Compound; Space group; Case; Method; Remark; Result; measured
Ruddlesden–Popper Sr3Co2O5Cl2; -; +1.5% uniaxial strain along [110]; DFT-LDA; doubtful; highest spin moment of any atom 1.461 Bohr magnetons; -
MgSc2C2; P-6m2; -0.5% biaxial strain in the (0001) plane; DFT (PBE); without LO-TO splitting; top zone-centre optical mode 590 cm-1; -
InGaPAs; Pmm2; -; DFT-LDA; without LO-TO splitting; top zone-centre optical mode 329 cm-1; -
TaWS4; P2/m; -; rev-vdW-DF2; -; formation enthalpy -1.02 eV per atom; -
Mo4S5Se3; P3m1; +2% biaxial strain in the (0001) plane, other dimensions held; HSE06@PBE; -; calculated band gap 0.72 eV; -
MoCo2; Fd-3m; -; EAM (force field); -; mean atomic volume 13.0 Å³/atom; -
Zr3Si3N8; C2; -; MACE-MPA-0 (machine-learned potential); -; lowest zone-center optical phonon frequency (negative if imaginary) 98.40 cm-1; -
layered perovskite Li2La2Ti3O10; -; at 4 GPa; DFT (PBEsol); -; mean atomic volume 11.0 Å³/atom; -
rocksalt indium(III) nitride; Fm-3m; -; DFT (PBE); without LO-TO splitting; top zone-centre optical mode 251 cm-1; InN (F-43m): highest zone-centre phonon 457 cm⁻¹ (film, Raman scattering)
hafnium titanate; I-4m2; -2.4% biaxial strain in the (001) plane; MACE-MPA-0 (machine-learned potential); without LO-TO splitting; top zone-centre optical mode 667 cm-1; -
HCrO2; I4/m; -; PBE+U; -; calculated band gap 1.91 eV; HCrO2 (phase not stated): optical gap 3.0 eV (n-type inner layer of passive film on Cr, pH 8.5 buffer, photocurrent spectroscopy)
BeSnCTe; R3m; -; DFT (PBEsol); doubtful: it includes the strain energy of another functional's geometry; formation enthalpy 0.69 eV per atom; -
Fe3Co2Ni7; P-4m2; -; SevenNet-0 (machine-learned potential); -; "G_VRH 50.33 GPa; polycrystalline Young's modulus (Hill) 136.9 GPa; C11 207.4 GPa; C12 146.8 GPa; C13 141.0 GPa; C33 193.5 GPa"; -
CoAgZn2; P4/mmm; +0.5% biaxial strain in the (001) plane; r2SCAN meta-GGA; -; average electron speed at the Fermi level 5.431 10⁵ m/s; -
Pb8SSe7; Pmmm; -; rev-vdW-DF2; -; calculated direct band gap 0.316 eV; -
AuCuNiSn; F-43m; -; TPSS; doubtful: it includes the strain energy of another functional's geometry; formation enthalpy 0.04 eV per atom; -
Ta2TiVC4; P2/m; +1% biaxial strain in the (010) plane; rev-vdW-DF2; -; calculated band gap 0.00 eV; -
BaSrNiWO6; F-43m; +1.6% uniaxial strain along [001], other dimensions held; PBEsol+U; -; calculated band gap 2.70 eV; -
LiGaSiO4; C2/m; at 4 GPa; DFT (PBEsol); -; "lowest zone-center optical phonon frequency (negative if imaginary) 107.7 cm-1; mean high-frequency relative permittivity 3.426; long-wavelength index of refraction (isotropic average) 1.851"; -
L10 FeNi; P4/mmm; -; r2SCAN meta-GGA; -; net magnetization 1.76 μB per atom; Fe0.5Ni0.5 (alloy, Fm-3m): saturation moment per atom 1.56 μB (single crystal, 300 K, disordered, volume magnetization)
Mn2STe; R-3m; -; r2SCAN meta-GGA; "not the ground state; doubtful: it includes the strain energy of another functional's geometry"; formation enthalpy -0.66 eV per atom; -
Ag3Cu2NiAl2; Amm2; -; DFT (PBEsol); -; DOS within ~0.2 eV of E_F 0.345 states/eV per atom; -
Ti4In2BO; P-3m1; -; r2SCAN meta-GGA; -; D(E_F) 0.546 states/eV per atom; -
GeSi2N4; R3m; -2.4% uniaxial strain along [1-100]; GFN1-xTB (tight binding); -; calculated direct band gap 3.022 eV; -
Ru4GeSi3; R3; -; DFT (PBEsol); -; "theoretical density 8.823 g/cm3; average nearest-neighbour interatomic distance 2.396 Å; length of lattice vector a 6.658 Å; unit cell dimension c 8.254 Å; average distance from the Ru site to its 13 nearest neighbors 2.704 Å"; -
SnSSe; -; two-dimensional (2D) nanosheet, on the lattice of WSSe; r2SCAN meta-GGA; doubtful; E_vac − E_F 5.47 eV; -
Pd8PI; P-4; -; r2SCAN meta-GGA; doubtful: it includes the strain energy of another functional's geometry; formation enthalpy -0.19 eV per atom; -
NaZnSn; P63/mmc; -; SevenNet-0 (machine-learned potential); "doubtful: it relaxed to a cell whose proportions differ from the given one's by over 8%; without LO-TO splitting"; top zone-centre optical mode 190 cm-1; -
YCo2Si2; I4/mmm; -; DFT-LDA; -; calculated band gap 0.00 eV; -
PdNi2; I4/mmm; spins ferromagnetic; DFT (PBEsol); -; net magnetization 0.56 μB per atom; -
layered LiTiO2; -; on the lattice of LiCrO2; DFT (PBEsol); -; "average nearest-neighbour interatomic distance 2.047 Å; average distance from the Ti site to its 6 nearest neighbors 2.039 Å"; -
CaCd2P2; P-3m1; -1.6% uniaxial strain along [11-20]; rSCAN; -; calculated band gap 1.21 eV; unstrained CaCd2P2 (P-3m1): band gap 1.58 eV (powder, photoluminescence)